Mg6CdZnO8 [No. 10] by PBEsol -> mean atomic volume 10 Å³/atom
tetragonal SrZrO3 [I4/mcm], -1.2% biaxial strain in the (001) plane by CHGNet 0.3.0+D3(BJ) (machine-learned potential) -> mean atomic volume 14 Å³/atom [experiment: unstrained SrZrO3 (Pnma): volume = 13.79 Å³/atom (diffraction)]
In2PSb [No. 156] by RPBE -> mean atomic volume 32 Å³/atom
GaAl5P6 [No. 25] by r2SCAN -> mean atomic volume 21 Å³/atom
NaO3I [No. 198] by PBEsol -> mean atomic volume 16 Å³/atom [experiment: NaO3I (Pna21): volume = 14.94 Å³/atom (diffraction)]
V2CuAl [No. 156] by PBE -> mean atomic volume 14 Å³/atom
rock-salt CdS, rock-salt (B1) input geometry by PBE+D4 -> mean atomic volume 20 Å³/atom [experiment: CdS (F-43m): volume = 24.81 Å³/atom (diffraction)]
Li3Fe3TiO8 [No. 166] by PBE+U -> mean atomic volume 10 Å³/atom
Ga6Al2TeSe7 [No. 156] by PBE+D3(BJ) -> mean atomic volume 25 Å³/atom
In2AlN3 [No. 156] by PBE+D3 -> mean atomic volume 14 Å³/atom
TaHfS2Se2 [No. 156] by PBE+D3(BJ) -> mean atomic volume 21 Å³/atom
Gd2Cu9Fe3Sb7 [No. 174] by PBE+U -> mean atomic volume 18 Å³/atom